| Formula | Space group | Case | Method | Result | experimental value |
|---|---|---|---|---|---|
| Zn2InAlO5 | #194 | -1% biaxial strain in the (0001) plane | DFT-r2SCAN | lattice parameter a 3.217 Å; cell parameter along the c axis 22.52 Å; ρ 5.801 g/cm³; avg. NN distance rNN 1.944 Å; shortest center-to-vertex distance in the Al coordination polyhedron 1.857 Å; longest center-to-vertex distance in the Al coordination polyhedron 1.887 Å | unstrained Zn2InAlO5 ((1,2)-type, P63/mmc): a = 3.295, c = 22.56 Å |
| SnGeTe4 | #36 | +1.5% biaxial strain in the (010) plane | rev-vdW-DF2 | lattice parameter a 4.324 Å; b-axis lattice constant 14.35 Å; cell parameter along the c axis 12.12 Å; ρ 6.196 g/cm³; avg. NN distance rNN 2.822 Å; shortest center-to-vertex distance in the Sn coordination polyhedron 2.929 Å | - |
| CuInTe2 | #12 | +1% biaxial strain in the (100) plane | DFT-PBE | lattice parameter a 7.092 Å; b-axis lattice constant 4.191 Å; cell parameter along the c axis 7.275 Å; ρ 7.064 g/cm³; avg. NN distance rNN 2.842 Å; shortest center-to-vertex distance in the In coordination polyhedron 3.074 Å | unstrained CuInTe2 (chalcopyrite, I-42d): density = 6.1 g/cm³ |
| Ti2Mo3Ni | #8 | - | DFT-PBE | lattice parameter a 9.275 Å; b-axis lattice constant 2.652 Å; cell parameter along the c axis 8.454 Å; ρ 7.996 g/cm³; avg. NN distance rNN 2.629 Å; angle between the a and c axes of the conventional cell 118.0 ° | - |
| LaCo9In2 | #127 | - | DFT-PBE | lattice parameter a 8.334 Å; cell parameter along the c axis 4.888 Å | - |
| TaAl5 | #167 | +1.5% uniaxial strain along [0001] | DFT-PBEsol | lattice parameter a 4.991 Å; cell parameter along the c axis 26.84 Å; ρ 5.435 g/cm³; avg. NN distance rNN 2.754 Å; shortest center-to-vertex distance in the Ta coordination polyhedron 2.774 Å; longest center-to-vertex distance in the Ta coordination polyhedron 2.883 Å | - |
| Mn2Pd3Sn | #164 | - | DFT-PBE | lattice parameter a 4.486 Å; cell parameter along the c axis 11.11 Å | - |
| TiCrN2 | #164 | - | DFT-PBEsol | lattice parameter a 2.955 Å; cell parameter along the c axis 14.10 Å; ρ 5.975 g/cm³; avg. NN distance rNN 2.058 Å | - |
| FeTaS4 | #187 | - | PBE+D3(BJ) | lattice parameter a 3.233 Å; cell parameter along the c axis 11.44 Å; ρ 5.853 g/cm³; avg. NN distance rNN 2.366 Å | - |
| MgCo6Ge6 | #191 | - | DFT-PBEsol | lattice parameter a 4.993 Å; cell parameter along the c axis 7.626 Å; ρ 8.206 g/cm³; avg. NN distance rNN 2.417 Å | a = 5.071, c = 7.745 Å (diffraction) |
| GaIn5N6 | P3m1 | +1.2% uniaxial strain along [0001] | DFT-PBEsol | lattice parameter a 3.468 Å; cell parameter along the c axis 17.16 Å; ρ 6.762 g/cm³; avg. NN distance rNN 2.103 Å; shortest center-to-vertex distance in the N coordination polyhedron 1.938 Å; longest center-to-vertex distance in the N coordination polyhedron 2.190 Å | - |
| ZrTi3O8 | #3 | +1.6% uniaxial strain along [001] | DFT-r2SCAN | lattice parameter a 4.633 Å; b-axis lattice constant 5.551 Å; cell parameter along the c axis 5.057 Å; ρ 4.633 g/cm³; avg. NN distance rNN 1.895 Å; shortest center-to-vertex distance in the O coordination polyhedron 1.865 Å | - |